First-principles data

DFT (r2SCAN) gives RhCu (No. 221) (P = 12 GPa) a computed energy gap of 0.00 eV. HSE06@PBE gives LuAlHfO5 (No. 38) (P = 2 GPa) a computed energy gap of 5.63 eV. DFT (LDA) gives CdHfBi2 (No. 166) a computed energy gap of 0.00 eV. PW91 predicts that half-Heusler HfNiSi (biaxially strained by -2.25% in the (001) plane, cell otherwise fixed) has a computed energy gap of 0.73 eV. HSE06@PBE gives Tl2ZnZrS4 (C2/m) (+2% biaxial strain in the (001) plane) a computed energy gap of 1.64 eV. DFT-PBE gives HfSnO4 (No. 65) (biaxial ε∥ = +1%, (001) plane) a computed energy gap of 2.33 eV. DFT-PBEsol gives Sc2NbVAl4Sb4 (C222) (+1.6% biaxial strain in the (010) plane, other dimensions held) a computed energy gap of 0.00 eV. DFT-PBE gives TaSbO5 (No. 10) a computed energy gap of 0.62 eV. HSE06@PBE predicts that BaCaZr2O6 (No. 38) has a computed energy gap of 5.29 eV. hybrid DFT (HSE06) predicts that a sheet of WMoSe3Te has a computed energy gap of 1.85 eV. DFT (r2SCAN) gives NbMnCoAl (F-43m) (-1.5% biaxial strain in the (001) plane, other dimensions held) a computed energy gap of 0.35 eV. DFT-PBEsol predicts that TaWRu (No. 156) has a computed energy gap of 0.00 eV. DFT-PBEsol gives Ba2CaNb3O9 (Cmmm) (-2% uniaxial strain along [100]) a computed energy gap of 0.00 eV. GW (G₀W₀@PBEsol) predicts that Li2PdO2 (Immm) has a computed energy gap of 2.95 eV. GW (G₀W₀@PBE) predicts that lanthanum niobate (LaNbO4) (No. 115) (constrained to the YNbO4 lattice) has a computed energy gap of 2.03 eV. In the lab, LaNbO4 (C2/c) shows an optical gap of 4.35 eV (from a fit that allows for excitons, at an unstated temperature, by diffuse reflectance, on a powder). r2SCAN+D3(BJ)-ATM predicts that CuAlTi2O6 (No. 146) (biaxial ε∥ = -2.25%, (0001) plane) has a computed energy gap of 1.11 eV. DFT-PBEsol predicts that Si4GeC2Sn (No. 8) has a computed energy gap of 0.00 eV. HSEsol predicts that cubic copper(II) chromite has a computed energy gap of 0.00 eV. DFT-PBE predicts that LaScTa2O8 (No. 82) has a computed energy gap of 3.77 eV. HSEsol predicts that ordered AlP0.5Sb0.5 (No. 160) (P = 0.5 GPa) has a computed energy gap of 1.05 eV. DFT-PBEsol predicts that PbSnO2S (No. 123) has a computed energy gap of 0.00 eV. DFT-PBE gives SrCdAsF (P4/nmm) a computed energy gap of 1.03 eV. DFT (LDA) predicts that ordered Ba0.5Ca0.5F2 (No. 166) (biaxially strained by +1.5% in the (11-20) plane, cell otherwise fixed) has a computed energy gap of 6.10 eV. PBE0 predicts that CdMnSe2 (No. 8) (uniaxially strained by +0.75% along [001]) has a computed energy gap of 2.86 eV. DFT-PBEsol predicts that Sr2ZrSnO6 (No. 123) has a computed energy gap of 2.75 eV. r2SCAN+rVV10 predicts that PbSnSSe (Amm2) has a computed energy gap of 0.87 eV. HSE06@PBE predicts that tantalum(V) oxide (Ta2O5) (No. 55) (biaxially strained by +2.4% in the (010) plane, cell otherwise fixed) has a computed energy gap of 4.78 eV. Experimentally, Ta2O5 (phase not stated) has a band gap of 4.0 eV (n-type). DFT (LDA) gives Zr4CBi4 (I4/mmm) a computed energy gap of 0.00 eV. hybrid DFT (HSE06) gives Ge2Si (No. 44) (P = 8 GPa) a computed energy gap of 0.97 eV. HSE06@PBE predicts that AlBN2 (P3m1) (at 2 GPa) has a computed energy gap of 5.52 eV. DFT (r2SCAN) predicts that cadmium germanium arsenide (CdGeAs2) (No. 38) (biaxial ε∥ = +1%, (001) plane) has a computed energy gap of 0.00 eV. Measurements on unstrained CdGeAs2 (chalcopyrite, I-42d) find a band gap of 0.53 eV (298 K). HSE06@PBE predicts that HfZrSn2S8 (No. 156) has a computed energy gap of 1.91 eV.